When Ru$_{3}$WO$_{8}$ (P2/m, No. 10) (+3% biaxial strain parallel to (001)) is calculated with r²SCAN, the lattice constant a is 4.721 Å, the lattice constant b is 3.146 Å, the lattice constant c is 8.794 Å, the density is 7.819 g/cm³, the mean distance to the nearest neighbour is 1.939 Å and the shortest distance from O to its first shell of neighbours is 1.903 Å.
When Al$_{2}$Ag$_{2}$Co (R-3m, No. 166) (in the ferromagnetic phase) is calculated with GGA-PBE, the density of states within about 0.4 eV of the Fermi level is 0.533 states/eV per atom, the spin polarisation near the Fermi level is -18.81 % and the largest spin moment on one atom is 0.572 μB.
We ran PET-OMat-S (machine-learned potential) on LaSmSb$_{2}$Te$_{2}$ (P4mm, No. 99) and found that its volume is 30.4 Å³ per atom.
We ran GGA-PBEsol on NbTaCN (P3m1, No. 156) (-2.4% biaxial strain parallel to (10-10)) and found that its lowest optical phonon at the zone centre (negative if imaginary) is 97.52 cm⁻¹.
When rock-salt AgCl (Fm-3m) is calculated with r2SCAN+D3(BJ), the calculated smallest direct gap is 3.617 eV. Experiment gives it a smallest direct gap of 5.1 eV (roughly, at an unstated temperature, from the absorption edge).
We ran PET-MAD-S 1.6 (machine-learned potential) on an isolated sheet of C (in-plane uniaxial ε = +2%, ⊥ shortest lattice translation) and found that its energy relative to the unstrained cell is 9.241 meV/atom and its uniaxial stress, positive in tension is 5.638 N/m.
When GaAlNP (P3m1) is calculated with GGA-PBEsol, the calculated band gap is 0.00 eV.
When MoPI (P-6m2, No. 187) (P = 1 GPa) is calculated with rev-vdW-DF2, the change in volume is -1.738 %.
We ran LDA on AlGaO$_{3}$ (R-3, No. 148) and found that its calculated smallest direct gap is 3.827 eV. Experimentally, AlGaO3 (alloy, R-3c) has a band gap of 6.45 eV (film, XPS energy-loss onset).
When PbAu$_{4}$GeP$_{4}$ (Amm2, No. 38) is calculated with PET-OMat-S (machine-learned potential), the volume is 20.9 Å³ per atom.
We ran r²SCAN on Na4PbO3 (Cc) and found that its hole mass (harmonic mean over directions) is 3.511 m_e.
We ran PET-OMat-S (machine-learned potential) on ordered Ge$_{0.2}$Si$_{0.8}$C (I-4, No. 82) (remark: without LO-TO splitting) and found that its top optical phonon is 826 cm⁻¹.
We ran GGA-PBEsol on Ni$_{2}$PdGeSi$_{2}$ (P4mm, No. 99) (P = 4 GPa) and found that its density is 7.841 g/cm³, its mean distance to the nearest neighbour is 2.325 Å and its mean distance from the Pd site to its 10 nearest neighbours is 2.608 Å.
We ran LDA on Al$_{4}$Ni$_{3}$ (C2/m, No. 12) (+1% strain along [001], no Poisson relaxation) and found that its density of states within about 0.2 eV of the Fermi level is 0.475 states/eV per atom.
When HfSi$_{4}$C$_{5}$ (P3m1, No. 156) is calculated with PET-OMAD-S (machine-learned potential), the volume is 11.4 Å³ per atom.
When CoCs$_{2}$S$_{2}$ (Ibam, No. 72) is calculated with LDA (remark: doubtful: it includes the strain energy of another functional's geometry), the energy of formation is -0.88 eV per atom.
When W2CoNi (P4/mmm) is calculated with GGA-PBEsol (remark: not the ground state), the net moment is 0.08 μB per atom.
When VTaC$_{2}$ (P4/mmm, No. 123) is calculated with PW91, the density of states within about 0.2 eV of the Fermi level is 0.515 states/eV per atom and the mean Fermi velocity is 5.083 10⁵ m/s.
We ran r²SCAN on GeSn7 (P-43m) (+1.6% uniaxial strain along [110]) and found that its density of states within about 0.2 eV of the Fermi level is 0.057 states/eV per atom, its energy relative to the unstrained cell is 1.693 meV/atom and its uniaxial stress, positive in tension is 1.068 GPa.
When BaSrTi2O6 (Amm2) is calculated with HSE, the calculated band gap is 3.48 eV. When Ba0.5Sr0.5TiO3 (alloy, Pm-3m) is measured, the optical gap is 3.2 eV (film, spin-coated at 8000 rpm on Si(100), annealed 850 C, reflectance Tauc plot).
When ZrHf$_{2}$O$_{6}$ (Immm, No. 71) is calculated with GGA-PBEsol, the volume is 10.6 Å³ per atom.
We ran PET-MAD-S 1.6 (machine-learned potential) on TaNbMoP3 (Amm2) and found that its bulk modulus is 176 GPa.
We ran TPSS on Nb$_{3}$AsP$_{2}$ (Cm, No. 8) (ordering with Cm symmetry, 42% of pairs unlike) and found that its density of states within about 0.4 eV of the Fermi level is 0.271 states/eV per atom.
We ran GGA-PBEsol on SnAg$_{3}$P$_{7}$ (P2$_{1}$/m, No. 11) (+1% biaxial strain parallel to (001)) and found that its calculated smallest direct gap is 0.584 eV.